DFT results

compound	symmetry	system	lab value	theory	remark	result
yttrium niobium selenide Y6NbSe12	R-3	-	-	DFT-r2SCAN	-	near-Fermi-level density of states (DOS, window half-width ≈ 0.4 eV) 0.490 states/eV per atom
manganese iron silicide MnFe2Si	P4/mmm	spins up-up-down	MnFe2Si (L21, Fm-3m): saturation moment per atom 0.44 μB (spontaneous magnetisation at 4.2 or 5 K)	TASK	-	magnetic moment 0.32 μB per atom
C11H12FIN4O3	P1	-	-	rVV10	doubtful: the cell isn't fully relaxed	orientationally averaged effective hole mass (harmonic average) 2.321 m0
KLa2MnO5	Immm	spins 120° spiral	-	DFT-HSE06	-	maximum atom-resolved spin moment 3.302 μB; energy relative to the ferromagnetically initialized state -31.41 meV per Mn atom
layered LiCrO2	-	+0.8% uniaxial strain along [0001]	unstrained LiCrO2 (R-3m): volume 8.76 Å³/atom (diffraction)	DFT-PBEsol	not the ground state	volume per atom 8.7 Å3/atom
In5P2Bi2Sb	C2	-	-	PET-OMAD-S (machine-learned potential)	-	formation energy from the elements -0.05 eV per atom
CBrN	Pmmn	+0.8% biaxial strain in the (010) plane	-	DD-r²SCANH	-	theoretical minimum direct band gap 8.740 eV
K2SrPbSi2O7	P3	on the lattice of K2SrPbGe2O7	-	DFT-r2SCAN	-	mean nearest-neighbor separation 1.913 angstrom; average Si-site bond length (4 nearest neighbors) 1.647 angstrom
hafnium nickel aluminum arsenide Hf2Ni2AlAs	I-42d	+2% uniaxial strain along [001]	-	DFT-PBEsol	doubtful	me* 0.49 m0
Fe-Zn-Al compound Fe2ZnAl	I4/mmm	spins ferromagnetic	-	DFT-r2SCAN	-	near-Fermi-level density of states (DOS, window half-width ≈ 0.4 eV) 0.501 states/eV per atom; spin polarization near the Fermi level -34.45 %; maximum atom-resolved spin moment 2.705 μB
rhodium platinum silicide Rh4PtSi2	R-3m	-	-	DFT-HSE06	without LO-TO splitting	highest Γ-point phonon frequency 328 cm⁻¹
Nb-Ru-Fe-In compound NbRuFeIn	F-43m	-1.5% biaxial strain in the (001) plane	-	PBEsol+SOC	-	near-Fermi-level density of states (DOS, window half-width ≈ 0.2 eV) 0.265 states/eV per atom; average Fermi velocity 2.088 10⁵ m/s
yttrium telluride YTe	P-6m2	-	YTe (Fm-3m): band gap 0 eV (a metal, no gap)	DFT-HSE06	-	theoretical electronic band gap 0.00 eV
Ba2Pd3SiZn4	C222	-	-	DFT-HSE06	-	theoretical electronic band gap 0.00 eV
Ta-Co-Ni-Ga compound Ta2Co8NiGa	P3m1	-	-	TM	-	magnetic moment 0.56 μB per atom
TlSe-type InGaSe2	I4/mcm	started as P4/ncc	-	DFT-HSE06	-	near-Fermi-level density of states (DOS, window half-width ≈ 0.4 eV) 0.092 states/eV per atom
LaMn2Si2C	P4/mmm	spins ferromagnetic	-	BLYP	-	magnetic moment 0.11 μB per atom
wolframite-type NiMoO4	P2/c	-3% biaxial strain in the (001) plane, other dimensions held	-	DFT-HSE06	-	mean nearest-neighbor separation 1.835 angstrom; shortest bond length from Mo to its first coordination sphere 1.762 angstrom; distance from molybdenum to the furthest atom in its first coordination sphere 2.102 angstrom
BeHg6Te7	R3	-	-	DFT-PBEsol	-	theoretical electronic band gap 0.00 eV
Mg2AgGaTe3Se	Cm	Cm order with 50% unlike pairs	-	DFT-r2SCAN	-	relative energy vs. the Cm ordering with 67% heteroatomic pairs 18.52 meV per atom
cobalt boride Co2B3	P63/mmc	-	-	DFT-PBEsol	-	formation energy from the elements -0.19 eV per atom
potassium strontium antimonide KSrSb	P4/nmm	-	-	DFT-PBEsol	doubtful	mean high-frequency relative permittivity 6.286; long-wavelength refractive index n∞ averaged over polarisation directions 2.507
In3GaAl3Sb7	R3m	-	-	DFT-r2SCAN	-	formation energy from the elements -0.23 eV per atom
C20H16Br4FeS8Se8	P-1	+1% uniaxial strain along [010], other dimensions held	-	HSE06+D3(BJ)	-	magnetic moment 0.09 μB per atom
cobalt aluminum fluoride CoAlF6	R-3	on the lattice of IrAlF6	-	DFT-r2SCAN	-	magnetic moment 0.50 μB per atom
N	P42/mnm	-	-	RPA@r²SCAN	-	E − E(P63/mmc) -3.14 meV per atom
magnesium mercury zinc telluride MgHgZn4Te6	P3m1	-	-	DFT-r2SCAN	-	me* 0.10 m0
Mn-Fe-Ni-Ga compound MnFeNi4Ga2	P4/mmm	+3% uniaxial strain along [001], other dimensions held	-	DFT-r2SCAN	-	near-Fermi-level density of states (DOS, window half-width ≈ 0.2 eV) 0.347 states/eV per atom; spin polarization near the Fermi level 2.97 %; maximum atom-resolved spin moment 3.787 μB; uniaxial stress (+ tensile, − compressive) 5.887 GPa
Co4P4Se3S	R3	+3% biaxial strain in the (11-20) plane, other dimensions held	-	SCAN0	-	theoretical electronic band gap 2.56 eV
HgMg2S2Se	R3m	-	-	PET-OMAD-S+D3(BJ) (machine-learned potential)	-	volume per atom 23.8 Å3/atom
Hf2ZrSiSe8	P-42m	-	-	DFT-r2SCAN	-	volume per atom 22.7 Å3/atom
cadmium ruthenium nickel carbide CdRuNi2C	P4/mmm	-	-	r²SCAN+rVV10	-	near-Fermi-level density of states (DOS, window half-width ≈ 0.2 eV) 0.359 states/eV per atom